DFT results

* ordered PbSn₂S₁.₅Se₁.₅ (space group No. 10), indium atom occupying a tin lattice site (site 1 of 2), 1 in 8: hybrid DFT (HSE06) calculated widest gap near the Fermi level 0.701 eV, calculated gap between filled and empty levels 0.000 eV
* Sr2FeO3F (space group I4mm), neutral O vacancy (next to 1 Fe), 28-atom cell: HSEsol (remark: doubtful) calculated widest gap near the Fermi level 1.253 eV
* InAl₂P₃ (space group No. 9), arsenic atom occupying a phosphorus lattice site (site 3 of 3), 1 in 24: B1WC calculated widest gap near the Fermi level 2.345 eV, calculated gap between filled and empty levels 2.345 eV
* PtSe₂, 2D slab: hybrid DFT (HSE06) calculated widest gap near the Fermi level 1.960 eV, calculated gap between filled and empty levels 1.960 eV
* LiCu₃TiTe₄ (space group No. 215), cadmium atom occupying a lithium lattice site, 1 in 4: BEEF-vdW calculated widest gap near the Fermi level 0.523 eV, calculated gap between filled and empty levels 0.323 eV; vs experiment: undoped LiCu3TiTe4 (P-43m): band gap = 1.34 eV (powder, diffuse reflectance)
* TiSn₃S₆Se₂ (space group No. 5), tellurium atom occupying a selenium lattice site, 1 in 4: hybrid DFT (HSE06) calculated widest gap near the Fermi level 0.733 eV, calculated gap between filled and empty levels 0.733 eV
* Be2H4BNO3F2 (space group R3), neutral Be interstitial, 52-atom cell: r2SCAN+rVV10 calculated widest gap near the Fermi level 5.812 eV, calculated gap between filled and empty levels 5.812 eV; vs experiment: undoped Be2H4BNO3F2 (R32): optical gap = 8.12 eV (UV absorption edge)
* Zn2SnSiN4 (space group I-4): DFT (LDA) calculated widest gap near the Fermi level 1.695 eV, calculated gap between filled and empty levels 1.695 eV
* YSc₄AlN₆ (space group No. 47): evGW@r2SCAN calculated widest gap near the Fermi level 1.153 eV, calculated gap between filled and empty levels 1.153 eV
* I (space group No. 63), neutral vacancy (site 2 of 2), 32-atom cell: HSE06+D3(BJ) (remark: doubtful: the k-mesh, or the interpolation on it, may be too coarse) calculated widest gap near the Fermi level 1.882 eV; vs experiment: undoped I (phase not stated): band gap = 1.3 eV (approximate)
* delafossite CuAlO₂ (space group No. 166), chromium atom occupying an aluminum lattice site, 1 in 16: DFT (r2SCAN) calculated widest gap near the Fermi level 2.190 eV, calculated gap between filled and empty levels 2.190 eV
* ZnIr₂Se₄ (space group No. 141): DFT (r2SCAN) calculated widest gap near the Fermi level 0.876 eV, calculated gap between filled and empty levels 0.876 eV
* Cs₃GeF₇ (space group No. 127), potassium atom occupying a cesium lattice site (10-fold site), 16.7% K: hybrid DFT (HSE06) calculated widest gap near the Fermi level 6.803 eV, calculated gap between filled and empty levels 6.803 eV
* Al3PAs2 (space group Pm), neutral As vacancy (site 3 of 4), 48-atom cell: DD-PBE0 calculated widest gap near the Fermi level 0.945 eV, calculated gap between filled and empty levels 0.728 eV, net spin moment of the cell 1 μB, largest spin moment on one atom 0.067 μB
* In₅GaSe₃S₃ (space group No. 156): HSE06+D3(BJ) calculated widest gap near the Fermi level 1.367 eV, calculated gap between filled and empty levels 1.367 eV
* TiIrCoSi (space group No. 216): hybrid DFT (HSE06) (remark: not the ground state) calculated widest gap near the Fermi level 0.993 eV, calculated gap between filled and empty levels 0.993 eV, largest spin moment on one atom 1.800 μB